First-principles data

Formula & Symmetry & Case & Functional & Remark & Result & expt. \\
\hline
Sr-122 (SrFe$_2$As$_2$) & I4/mmm & - & rVV10 & - & V/N 19 Å3/atom & volume = 19.04 Å³/atom (diffraction) \\
rock-salt EuSe & Fm-3m & - & r2SCAN+D4 & without LO-TO splitting & highest Γ-point phonon frequency 137 cm⁻¹ & zone-centre TO phonon = 130 cm⁻¹ (cubic, 4.2 K, Raman scattering) \\
NaCl-type strontium selenide & - & - & B3LYP & - & ΔH$_f$ -2.4 eV/atom & formation enthalpy = -385.8 kJ/mol (298 K) \\
sillenite Bi$_{12}$GeO$_{20}$ & - & - & HSE06+D3 & - & elastic stiffness c33 145 GPa; elastic stiffness c44 29.9 GPa; elastic stiffness c66 29.9 GPa & C44 = 25.52 GPa (single crystal, 300 K) \\
rock salt potassium bromide & Fm$\bar{3}$m & - & BLYP & - & total (electronic + ionic) dielectric constant 6 & static permittivity = 4.66 (long-wave electrical value) \\
CuAl2-type iron digermanide & - & - & HSE06+D3 & - & ΔH$_f$ 0.0 eV/atom & - \\
Mn$_3$Sn & P6$_3$/mmc & - & B3LYP & - & ΔH$_f$ 0.0 eV/atom & - \\
thiospinel manganese thiochromite & - & - & r2SCAN+rVV10 & - & cohesive energy 4.44 eV/atom & - \\
fluorite-type strontium chloride & Fm$\bar{3}$m & - & vdW-DF2 & - & zone-center transverse-optic mode frequency ω$_{TO}$ 134 cm⁻¹ & zone-centre TO phonon = 148 cm⁻¹ (fluorite, 298 K) \\
natrotantite (Na$_2$Ta$_4$O$_{11}$) & - & r²SCAN-relaxed geometry & DD-r2SCANH with spin-orbit coupling & - & calculated minimum direct band gap 5.85 eV & smallest direct gap = 4.5 eV (powder, UV-vis diffuse reflectance) \\
monoclinic chromium(II) sulfide & - & - & r2SCAN & - & V/N 17 Å3/atom & CrS (P63/mmc): volume = 14.81 Å³/atom (diffraction) \\
DyCuGe & P6$_3$mc & - & revPBE+D3 & - & V/N 18 Å3/atom & - \\
rock salt cadmium oxide & - & - & vdW-DF-cx & - & V/N 13 Å3/atom & volume = 12.94 Å³/atom (diffraction) \\
B20 rhenium monosilicide & - & - & revPBE & - & ΔH$_f$ -0.3 eV/atom & formation enthalpy = -52.7 kJ/mol (cubic, 298 K, uncertainty 20.9 kJ/mol) \\
colquiriite-type LiSAF & - & - & vdW-DF3-opt2 & - & elastic stiffness c33 99.7 GPa; elastic stiffness c44 45.2 GPa; elastic stiffness c66 33.5 GPa & - \\
Bi$_4$O$_3$(BO$_3$)$_2$ & P2$_1$/c & - & HSE06+D3 & - & cell length a 11.034 Å; unit-cell parameter b 6.542 Å; lattice constant c 10.978 Å; lattice angle β 91.05 degrees & - \\
rhombohedral LaAlO3 & R-3c & - & vdW-DF-cx & - & cell length a 5.364 Å; lattice constant c 13.080 Å & a = 3.79 Å (rhombohedrally distorted perovskite, pseudo-cubic cell) \\
rutile zinc fluoride & P4$_2$/mnm & - & PBE & - & total (electronic + ionic) dielectric constant 9 & - \\
osmium tetroxide (OsO$_4$) & C2/c & - & rev-vdW-DF2 & - & calculated minimum direct band gap 3.34 eV & - \\
defect chalcopyrite zinc indium telluride & - & geometry optimized at the r²SCAN+rVV10 level & QSGW with the vertex & - & calculated minimum direct band gap 2.00 eV & smallest direct gap = 1.87 eV (reflectivity) \\
Sb$_5$O$_7$I & P2$_1$/c & - & vdW-DF2 & - & cell length a 7.125 Å; unit-cell parameter b 13.129 Å; lattice constant c 14.229 Å; lattice angle β 120.76 degrees & - \\
wolframite InTaO4 & P2/c & - & RPBE & - & elastic stiffness c33 269 GPa; elastic stiffness c44 69.9 GPa; elastic stiffness c66 51.5 GPa & - \\
In4Se3 & Pnnm & - & LDA & - & longitudinal sound speed 3.23 km s⁻¹; shear-wave speed 1.76 km s⁻¹; θ$_D$ 194 K & longitudinal speed of sound = 3.15 km/s (polycrystal, ultrasonic measurement), transverse speed of sound = 1.81 km/s (polycrystal, ultrasonic measurement), Debye temperature = 198 K (from elastic constants, ultrasonic pulse-echo) \\
CdCl2-type NiI2 & R-3m & - & OFR2 & in its own antiferromagnetic order & net magnetic moment μ 0.0 μB/atom & - \\
tetradymite-type Sb$_2$Te$_2$Se & R$\bar{3}$m & - & AM05 & - & cell length a 4.186 Å; lattice constant c 30.193 Å & a = 4.178, c = 29.896 Å (rhombohedral tetradymite, 300 K, hexagonal setting, powder XRD) \\
claudetite (As2O3) & P21/c & - & rVV10 & - & cell length a 4.559 Å; unit-cell parameter b 12.855 Å; lattice constant c 6.761 Å; lattice angle β 127.03 degrees & a = 4.546, b = 13.001 Å (X-ray diffraction, on the paper's own axes) \\
marshite (copper(I) iodide) & - & - & revTPSS & - & cell length a 5.996 Å & a = 6.044 Å (neutron diffraction) \\
B2 RuGa & Pm-3m & - & r2SCAN & - & V/N 13 Å3/atom & volume = 13.64 Å³/atom (diffraction) \\
cadmoindite (cadmium indium sulfide) & - & - & AM05 & - & cell length a 10.869 Å & a = 10.82 Å \\
C49 zirconium disilicide & - & - & PBEsol & - & ΔH$_f$ -0.8 eV/atom & formation enthalpy = -159.5 kJ/mol (orthorhombic) \\
LiCaAlF6 & P-31c & - & rVV10 & - & cell length a 5.037 Å; lattice constant c 9.660 Å & a = 5.007, c = 9.642 Å (diffraction) \\
double perovskite Cs2TlAgBr6 & - & - & PBE & - & cell length a 11.300 Å & a = 11.08 Å \\